Calculated properties

HSE06 gives a Cd substitutional on Mn (site 1 of 2) in hausmannite (Mn3O4) (1/12 substitution) a net spin magnetization integrated over the cell of 17 μB and a largest single-site spin moment (m_max) of 4.432 μB.
PBEsol gives TaSiAs(100) (P4/nmm) (slab thickness = 7.0 Å) a nearest-neighbor distance averaged over all atoms of 2.559 Å, a slab thickness between the outermost nuclei of 5.238 Å and a minimum interatomic distance of 2.452 Å.
PBEsol predicts that the (11-20) surface of Be3CdS3Se (R3m) (5.4 Å film) has an E_surf of 0.38 J/m^2.
vdW-DF-cx predicts that Sb substituting for Te in Cd2SeTe (P-4m2) (25% Sb) has a computed ε(lowest unoccupied) − ε(highest occupied) of 0.000 eV.
PBE predicts that the (111) surface of Cu2O (Pn-3m) (5.0 Å film) has an IP of 5.24 eV. Experimentally, it has an ionisation energy of 5.62 eV (cuprite, simple cubic, (111) face, 300 K, photoemission with 6 eV laser light).
MACE-MPA-0 (machine-learned potential) predicts that the (100) surface of Si2CN4 (Aea2) (11.0 Å film) has an E_surf of 1.24 J/m^2.
vdW-DF2 predicts that a Se substitutional on S in Be5O4S (R3m) (1/4 substitution) (remark: doubtful: it includes the strain energy of another functional's geometry) has a substitution energy E_sub of 2.61 eV.
PBE predicts that fluorite-type CoSi2 (Fm-3m) has a length of lattice vector a of 5.359 Å, a D_calc of 4.969 g/cc, a nearest-neighbor distance averaged over all atoms of 2.320 Å and an average nearest-neighbor distance around Co (CN = 8) of 2.320 Å. In experiments on CoSi2 (Fm-3m), a = 5.365 Å and the density is 4.95 g/cm³ (cubic).
HSE06@PBE gives a nanosheet of HfO2 (P-3m1) (layer number N = 1) an IP of 9.14 eV.
PBE gives Y2CH2(11-20) (P-3m1) (slab thickness = 7.3 Å) an IP of 2.40 eV.
LDA predicts that TaVH (Fdd2) (remark: doubtful: it includes the strain energy of another functional's geometry) has a formation energy per atom of -0.17 eV atom⁻¹.
WC gives hcp Ru(0001) (P6_3/mmc) (slab thickness = 6.4 Å) a density of electronic states g(E) within roughly 0.2 eV on either side of the Fermi level of 0.949 states/eV per atom.
LDA gives a nanosheet of MoReS4 (C2/m) (layer number N = 1) a density of electronic states g(E) within roughly 0.2 eV on either side of the Fermi level of 0.517 states/eV per atom.
rSCAN gives the (11-20) surface of Al2PSb (R3m) (4.1 Å film) an electron affinity of 3.73 eV.
LDA gives a nanosheet of ordered Hf0.25Zr0.25Ti0.5Se2 (P2/m) (layer number N = 1) (remark: doubtful) a density of electronic states g(E) within roughly 0.2 eV on either side of the Fermi level of 0.172 states/eV per atom.
LDA gives a nanosheet of beta-GaS (P6_3/mmc) (layer number N = 1) an IP of 6.43 eV. In the lab, GaS (P63/mmc) shows an ionisation energy of 6.5 eV.